Crystal & Symmetry & Case & Functional & Remark & Result & lab value \\
\hline
SrCo2Ga2 (100) & I4/mmm & 4.1 Å thin film & HSE06 & - & work function 3.19 eV & - \\
Ca3Zn5Ru2O12 & R32 & - & v2-sregTM & - & net magnetic moment 0.18 μB per atom & - \\
Cr23C6-type Co23B6 & - & - & PBEsol+DMFT & - & largest lasting moment of a d shell in the paramagnet 1.117 μB; largest instantaneous moment of a d shell 1.733 μB & - \\
rock-salt PbS & - & - & SCAN+rVV10 & - & volume 26.2 Å³ per atom & volume 26.06 Å³/atom (250 K, diffraction) \\
NiPt2AgCu4 & Pmm2 & - & EAM (force field) & - & shear modulus (Hill average) 40.03 GPa; Young's modulus (Hill average) 109.7 GPa; highest zone-centre vibration of the computed cell 267.7 cm⁻¹; energy of mixing from Ni3AgCu4 and Pt3AgCu4 in the Pmm2 structure 3.829 meV/atom; Poisson's ratio (Hill average) 0.371; longitudinal speed of sound in a polycrystal 3.833 km/s & - \\
ordered Ga0.25Al0.75Sb & I-42m & - & PBEsol & - & calculated widest gap near the Fermi level 0.724 eV; calculated gap between filled and empty levels 0.724 eV & - \\
ordered ScOCl0.5Br0.5 & Pmm2 & two-dimensional crystal, 1 ML & r2SCAN+D3(BJ) & - & mean electron effective mass 1.18 electron masses & - \\
Y6P5As (010) & C2/m & 11.9 Å thin film & GAM & doubtful: it includes the strain energy of another functional's geometry & surface energy 1.36 J/m² & - \\
LiSb3O8 & P21/c & - & HSE06 & - & calculated widest gap near the Fermi level 2.969 eV; calculated gap between filled and empty levels 2.969 eV & - \\
SrRhF6 (11-20) & R-3m & 7.2 Å thin film & r2SCAN+D3(BJ) & - & surface energy 0.25 J/m² & - \\
MnPtCuAl (110) & F-43m & 6.4 Å thin film & r2SCAN & - & net magnetic moment 1.09 μB per atom & - \\
Ba2Au2Sn & Immm & (100) surface, 7.1 Å film & HSE06 & doubtful & density of states within about 0.2 eV of the Fermi level 0.400 states/eV per atom & - \\